We ran r2SCAN on a neutral Nb-on-Al antisite in Nb2V3Al (R-3m) (24-atom cell) and found that its average outward relaxation of the first-neighbor shell around the defect is 0.020 Å and its max. displacement of host atoms is 0.032 Å.

When SrCu2O3 (Cmmm, #65) is calculated with r2SCAN, the a-axis length is 3.931 Å, the lattice constant b is 11.47 Å and the lattice parameter c is 3.512 Å. Experiment gives SrCu2O3 (Cmmm) a = 3.931, b = 11.563, c = 3.493 Å (powder, diffraction, on the paper's own axes).

When Mg replacing Tl (Mg_Tl) (site 1 of 2) in RbScTl2I6 (R3, #146) (1/6 substitution) is calculated with r2SCAN+rVV10, the net μ_spin per cell is 1 μB and the largest on-site spin moment is 0.561 μB.

When Mg4W3TeO16 (C2, #5) is calculated with BEEF-vdW (remark: doubtful: it includes the strain energy of another functional's geometry), the formation enthalpy is -2.28 eV per atom.

We ran PET-OMat-S (machine-learned potential) on Y3Co2Zn (P4/mmm, #123) and found that its incompressibility is 69 GPa.

We ran MACE-MPA-0 (machine-learned potential) on Ca2Hf3O8 (C2/m, #12) and found that its formation enthalpy is -3.57 eV per atom.

We ran HSE06 on the (10-10) facet of Ti4Ru (R-3m, #166) (8.9 Å thin film) and found that its E_vac − EF is 3.37 eV.

We ran r2SCAN+SOC on the (1 1 0) facet of FeB-type zirconium monosilicide (6.6 Å thin film) and found that its surface energy σ is 1.87 J m-2.

When BeSiAs2 (Pmn2_1, #31) is calculated with PBEsol0, the theoretical energy gap is 1.59 eV.

When La3IrPd2Sn3 (P-62m) is calculated with r2SCAN+SOC (remark: doubtful: it includes the strain energy of another functional's geometry), the formation enthalpy is -0.97 eV per atom.

When Na replacing Zr (Na_Zr) (next to 4 Nb, 4 Zn and 6 Zr) in Zr4NbZn3 (P4/mmm, #123) (25% Na-doped) is calculated with SOGGA, the density of states within about 0.4 eV of the Fermi energy is 0.851 states/eV per atom.

When alpha-cristobalite germanium dioxide is calculated with HSE06, the theoretical energy gap is 5.55 eV. As measured, GeO2 (rutile, P42/mnm) has a band gap of 4.6 eV (single crystal, spectroscopic ellipsometry).

When a neutral interstitial O atom (O_i) in CaAuBi2 (P4/nmm, #129) (32-site supercell) is calculated with BEEF-vdW, the density of states within about 0.4 eV of the Fermi energy is 0.496 states/eV per atom.

When Cd replacing Ta (Cd_Ta) (site 3 of 3) in 4H(a)-tantalum diselenide (1/12 substitution) is calculated with r2SCAN+D3(BJ), the density of states within about 0.4 eV of the Fermi energy is 0.579 states/eV per atom.

When Cl replacing O (Cl_O) (site 1 of 3) in La2HfO5 (C2/c, #15) (10% Cl-doped) is calculated with HSE06, the theoretical widest band gap in the vicinity of the Fermi level is 2.947 eV, the theoretical E_gap (HOMO-LUMO) is 1.181 eV, the net μ_spin per cell is 1 μB and the largest on-site spin moment is 0.079 μB.

We ran HSE06 on Ag replacing Mg (Ag_Mg) (12-fold site) in Mg9LaGa3 (P-1, #2) (1/18 substitution) and found that its density of states within about 0.4 eV of the Fermi energy is 0.324 states/eV per atom.

When a (010)-oriented film of Ti4In (~8 Å thick ({001} of the parent tetragonal lattice), outermost In replaced by Tl) is calculated with HSE06, the density of states within about 0.2 eV of the Fermi energy is 0.396 states/eV per atom, the spin polarization near the Fermi level is 17.93 % and the largest on-site spin moment is 1.229 μB.

When a nanosheet of ScSb3Se4Te2 (Pm, #6) (2 layers thick) is calculated with rVV10, the cleavage energy is 0.51 J m-2.

We ran PBEsol on Li4CaSb2 (R-3m, #166) and found that its incompressibility is 34 GPa.

When the (11-20) facet of SrAl2 (P6/mmm, #191) (13.9 Å thin film) is calculated with LDA (remark: doubtful: it includes the strain energy of another functional's geometry), the surface energy σ is 1.17 J m-2.

When a neutral interstitial H atom (H_i) in In2Al3P4Sb (Cm, #8) (30-site supercell) is calculated with PBEsol, the theoretical widest band gap in the vicinity of the Fermi level is 0.819 eV and the theoretical E_gap (HOMO-LUMO) is 0.000 eV.

We ran PBEsol on Mg4ZnIn5 (P4/mmm) and found that its formation enthalpy is -0.08 eV per atom.

When the (1 0 0) facet of NiCu2Al (I-4m2, #119) (9.1 Å thin film) is calculated with WC (remark: doubtful: it includes the strain energy of another functional's geometry), the surface energy σ is 1.92 J m-2.

We ran LDA on In substituting for Sn (next to 1 Ag and 5 Sb) in AgSn5Sb4 (Fmmm) (1 in 15) and found that its density of states within about 0.4 eV of the Fermi energy is 0.486 states/eV per atom.